{"formula": "1T-PtSe2", "sg": "P-3m1", "xc": "PBE+D3(BJ)", "atomic volume [Å³ per atom]": 19.8, "lab value": "volume 20.18 Å³/atom (diffraction)"}
{"formula": "In2B3N5", "sg": "Fmm2", "case": "under an applied pressure of 1.5 GPa", "xc": "rev-vdW-DF2", "remark": "doubtful", "reciprocal of the direction-averaged inverse hole effective mass [mₑ]": 1.065}
{"formula": "ZnIn6GeN8", "sg": "P3m1", "case": "under +3.38% shear between [1-100] and [0001]", "xc": "mBJ", "theoretical bandgap energy [eV]": 0.51}
{"formula": "ordered Ge0.625Si0.375", "sg": "P3m1", "case": "under uniaxial strain of +3.6% in the [1-100] direction", "xc": "PBE", "strain energy Es [meV per atom]": 11.40, "σ (uniaxial, tension positive) [GPa]": 4.497}
{"formula": "MnP-type NiSi", "case": "under uniaxial strain of +1% in the [010] direction", "xc": "SevenNet-0 (machine-learned potential)", "strain energy Es [meV per atom]": 0.096, "σ (uniaxial, tension positive) [GPa]": 0.261}
{"formula": "AgAu2Sb2", "sg": "I4/mmm", "xc": "r2SCAN+SOC", "near-Fermi-level density of states (DOS, window half-width ≈ 0.2 eV) [states/eV per atom]": 0.457}
{"formula": "V3PdZn8", "sg": "P4/mmm", "xc": "PBEsol", "remark": "not the ground state; doubtful", "near-Fermi-level density of states (DOS, window half-width ≈ 0.4 eV) [states/eV per atom]": 0.654, "electron spin polarization in an energy window around EF [%]": 14.11, "largest on-site spin moment [μB]": 1.549}
{"formula": "GaAl2BP4", "sg": "Pm", "case": "(001) biaxial strain, ε = -2%", "xc": "PBE", "atomic volume [Å³ per atom]": 17.9}
{"formula": "BiSb3S6", "case": "2D slab, in-plane strain: +0.8%, biaxial", "xc": "PBE+D3(BJ)", "CBM depth below vacuum [eV]": 5.17}
{"formula": "rutile HfO2", "sg": "P4_2/mnm", "case": "starting from the rutile prototype", "xc": "r2SCAN", "crystallographic density Dx [g/cc]": 9.397, "nearest-neighbor distance averaged over all atoms [Å]": 2.079, "cell length a [Å]": 4.817, "cell parameter along the c axis [Å]": 3.206, "d_min(Hf–any atom) [Å]": 2.079, "lab value": "HfO2 (phase not stated): density 10 g/cm³"}
{"formula": "Heusler ZnCo2Ge", "xc": "r2SCAN", "near-Fermi-level density of states (DOS, window half-width ≈ 0.2 eV) [states/eV per atom]": 0.500, "avg. Fermi velocity vF [10⁵ m/s]": 5.006, "electron spin polarization in an energy window around EF [%]": 29.91, "largest on-site spin moment [μB]": 0.553}
{"formula": "CuGaO2", "sg": "Cmmm", "case": "input structure: orthorhombic Cmmm, polymorph 1", "xc": "LDA", "remark": "doubtful", "near-Fermi-level density of states (DOS, window half-width ≈ 0.2 eV) [states/eV per atom]": 0.265}
{"formula": "ordered In0.5Ga0.5Sb", "sg": "P3m1", "xc": "r2SCAN+rVV10", "E_form [eV atom⁻¹]": -0.16}
{"formula": "HfZrBr3Cl3", "sg": "P31m", "case": "under an applied pressure of 1 GPa", "xc": "PBE+D3(BJ)", "remark": "doubtful: the average over energy may be far from the value at the Fermi level itself, and can even change the other way", "near-Fermi-level density of states (DOS, window half-width ≈ 0.2 eV) [states/eV per atom]": 0.304}
{"formula": "cubic perovskite NdNiO3", "xc": "SCAN", "remark": "not the ground state", "theoretical bandgap energy [eV]": 0.00, "lab value": "NdNiO3 (insulating perovskite, P21/c): band gap 0.2 eV (optical measurement)"}
{"formula": "VWCN", "sg": "P3m1", "case": "on the lattice of NbWCN", "xc": "PBEsol", "(ρλ)_ab [10⁻¹⁶ Ω m²]": 49.59, "out-of-plane (c-axis) ρλ product [10⁻¹⁶ Ω m²]": 45.73}